First-principles data

Ta$_2$ZnCuCaN$_5$ (Cc) by DFT-HSE06 (remark: without LO-TO splitting) -> highest zone-center phonon frequency 898 cm⁻¹
Al$_2$Mg$_3$CaNa$_2$S$_8$ (P1) by DFT-r2SCAN -> formation energy -1.6 eV per atom
TaTi$_2$MgLiC$_2$O$_3$ (P6$_3$mc) by DFT-r2SCAN -> shear modulus 91 GPa, Young's modulus 234 GPa
B$_2$CN (Pmma), (0 1 1) face by DFT-r2SCAN -> surface energy 2.1 J/m²
Ta$_8$Li$_7$NaCs$_{16}$O$_{32}$ (P1) by r²SCANh -> formation energy -2.5 eV per atom
Ag$_2$RbI$_3$ (Pmn2$_1$) by DFT-HSE06 -> calculated least direct gap 2.86 eV
In$_2$MgP$_{12}$N$_{22}$ (C2/m) by DFT-HSE06 -> formation energy -0.5 eV per atom
HgMg$_4$S$_5$ (R3m) by DFT-HSE06 -> lattice thermal conductivity in its best direction at 300 K by the Boltzmann equation in HSE06 10.69 W/(m K)
Al$_4$Li$_2$Te$_7$ (C2) by DFT-r2SCAN -> net magnetic moment 0.0 μB per atom
PdCuO$_2$ (Pmna), temperature: 300 by Boltzmann equation in PET-OMat, on a structure that the potential relaxed and DFT didn't (remark: without scattering by spins) -> lattice thermal conductivity along b at 300 K by the Boltzmann equation in a learned potential 30.23 W/(m K), lattice thermal conductivity along c at 300 K by the Boltzmann equation in a learned potential 36.01 W/(m K)
Al$_8$Co$_2$KSi (Cmmm), (1 1 0) face, no spin by DFT-r2SCAN -> work function 3.4 eV
ScTlSe$_2$ (P6$_3$/mmc), temperature: 300 by DFT-r2SCAN -> lattice thermal conductivity along c at 300 K by the Boltzmann equation in r2SCAN 1.04 W/(m K)
Nb$_2$LaSrO$_3$N$_3$ (Pm), (0 0 1) face by DFT-r2SCAN -> surface energy 1.3 J/m²
Ga$_4$SbSi$_3$P$_3$N$_{12}$ (P-43n), (2 1 1) face by DFT-r2SCAN (remark: may be polar) -> surface energy 2.2 J/m²
CaPd2Cd (I4/mmm) by DFT-r2SCAN -> formation energy -0.6 eV per atom
NiCu4Zn4 (I4/mmm) by DFT-r2SCAN -> shear modulus 44 GPa, Young's modulus 119 GPa
CrAgOF$_4$ (P4/n) by DFT-r2SCAN -> formation energy -2.1 eV per atom
CuMg5O6 (C2/m) by r²SCAN+U -> largest atomic moment 0.67 μB, magnetisation 0.00 T, lead of parallel spins over the best other order -90 meV per magnetic atom
Cu$_2$BaSiTe$_4$ (P3$_1$21) by r²SCAN+rVV10 -> net magnetic moment 0.0 μB per atom
TlBaVO4 (Pnma) by DFT-r2SCAN -> volume 17 Å³ per atom [experiment: volume = 17.25 Å³/atom (diffraction)]
Ta$_5$C$_4$SCl (P3m1) by DFT-PBEsol -> density 11.67 g/cm³, states at Fermi level 0.22 per eV per atom
perovskite manganese metatitanate, (1 2 0) face by r²SCAN+U -> ionization potential 6.2 eV
TiZrZn$_2$N$_4$ (Pmc2$_1$) by DFT-r2SCAN -> formation energy -1.1 eV per atom
LiSbO$_2$ (P2$_1$/c) by DFT-HSE06 -> calculated least direct gap 4.31 eV